First-principles data

Calculations on Rb₂Pd₃PtO₆ in R-3m, rhombohedral with DFT (r2SCAN) yield an atomic volume of 17.8 Å³/atom.
Calculations on CsBiBr2F2 in P4/mmm with DFT (r2SCAN) yield a mass density of 4.55 g/cm³ and a ΔE vs. competing phases of 60 meV/atom.
Calculations on WNiP₂ in P6₃/mmc, hexagonal with DFT (r2SCAN) yield an atomic volume of 13.5 Å³/atom.
With r2SCAN+D4, we obtain for GeBr₂ in R-3m, rhombohedral a mass density of 4.32 g/cm³ and a ΔE vs. competing phases of 28 meV/atom.
With r2SCAN, of the electrons alone, at long wavelengths, we obtain for NaAuBr₄ in I4/mcm, tetragonal a birefringence δ of 0.403 and a n of 2.327.
With r2SCAN+rVV10, we obtain for GaSb in I-4m2, tetragonal a total solar absorptance of a smooth, flat surface of 26 %, a localised surface plasmon Q factor (−ε_1/ε_2) for 1064 nm light of 0.79, a reflectivity at 1064 nm of 71 %, a luminous transmittance in daylight (10 nm film) of 9 %, a polarization contrast in reflectance at 1064 nm of 6 points and an ω_p,mid/ω_p,max (principal values) of 0.95.
Calculations on bismuthinite (Bi₂S₃) in Pnma, orthorhombic with r2SCAN+rVV10 yield a static k value of 65.8. As measured, Bi2S3 (Pnma) has a static permittivity of 100 (single crystal).
Calculations on TiGa₂Si in I4/mmm, tetragonal with anisotropic Eliashberg theory in r2SCAN yield an anisotropic Eliashberg T_c (r2SCAN) of 5.0 K.
Calculations on Na₂TaNbO₆ in R3, rhombohedral with r2SCAN+rVV10 yield an atomic volume of 12.6 Å³/atom.
Calculations on MoO₃ in P6₃, hexagonal with DFT (r2SCAN) yield an atomic volume of 15.0 Å³/atom. Experiment gives MoO3 (Pnma) a volume of 12.69 Å³/atom (diffraction).
With a learned potential, which relaxed it where DFT didn't, we obtain for LiNbAl₂ in P4/mmm, tetragonal a MLIP-relaxed volume of 15.34 Å³/atom, a formation energy E_f from a purely MLIP-based relaxation of -0.255 eV/atom and an energy above hull after MLIP-only relaxation of 64 meV/atom.
With DFT (r2SCAN), we obtain for NaZnBi in P4/nmm, tetragonal a formation energy per atom of -0.29 eV/atom.
Calculations on CaAuSb in P6₃mc, hexagonal with DFT (r2SCAN) yield a mass density of 7.90 g/cm³, a cohesive energy of 3.61 eV/atom and an electronic density of states at the Fermi level N(E_F) of 0.024 per eV per atom.
With DFT (r2SCAN), we obtain for InSn2Br5 in I4/mcm a vertical energy spacing from the valence band edge to the next band below of 0.21 eV, a mean effective mass m* of the heavier charge carrier of 1.18 m_e and an average effective mass m* of the heavier charge carrier relative to that of the lighter one of 2.54.
Calculations on Y₃Pd₉B₂ in P4/mmm, tetragonal with r2SCAN, from the Fermi surface yield a mean free-carrier plasma frequency ω_pl of 3.08 eV.
Calculations on LiNi in P-6m2 with DFT (r2SCAN) yield an electrical resistivity of a square nanowire 8 nm wide at 300 K (r2SCAN) of 8.4 uOhm cm.